Simulation summary

formula	space group	theory	remark	result	experiment
Rb3CuSe2(01-12) surface	R-3c	r²SCAN+rVV10	-	E_surf 0.32 J/m^2	-
La4In2O	I4/mmm	PBEsol	-	compression modulus 57 GPa	-
BaWN3	C2/m	r2SCAN	-	r2SCAN-calculated ε_inf 7.85	-
TaTe5	Cmcm	r²SCAN, for the best-conducting or the mean polarisation	above a zero of ε1 at 1.51 eV that is too damped to count	lowest plasmon energy (best-conducting or mean polarization) 17.82 eV	-
perovskite neodymium scandate	-	HSE06	4f levels left out	calculated min. direct gap 6.15 eV; calculated energy gap including spin-orbit interaction 6.12 eV	NdScO3 (Pnma): band gap = 5.52 eV (film, ellipsometry), optical gap = 5.52 eV (extrapolated as a direct edge, at an unstated temperature, by spectroscopic ellipsometry, on a film)
β-magnesium molybdate	-	r²SCAN, of the electrons alone, at long wavelengths	-	birefringence 0.029; optical refractive index 1.779	refractive index = 1.84 (powder, at 589 nm, greatest principal value, grain immersion in white light)
PbNb2O6 (lead metaniobate)	C2/c	DD-r²SCANH with spin-orbit coupling	-	calculated band gap Eg 4.34 eV	-
GdO(NO3) (gadolinium oxynitrate)	Aem2	HSE06	-	formation energy -1.67 eV atom⁻¹	-
Cd4BeTe5	I-4	r2SCAN	-	compression modulus 43 GPa	-
Nb4W2Mo3	P-3m1	r²SCAN, with independent particles	-	film k at 193 nm 3.18; film n at 193 nm 1.01; thickness needed to block 193 nm light to OD 3 34 nm	-
RbMgBO3	P2_13	G₀W₀@r²SCAN, with spin-orbit coupling where it matters, averaged at 300 K, over all directions	-	G₀W₀ mean hole effective mass mh* 5.68 m₀	-
Ti4GaC2(0 2 3) surface	Cmcm	r²SCAN+rVV10	-	E_surf 2.48 J/m^2	-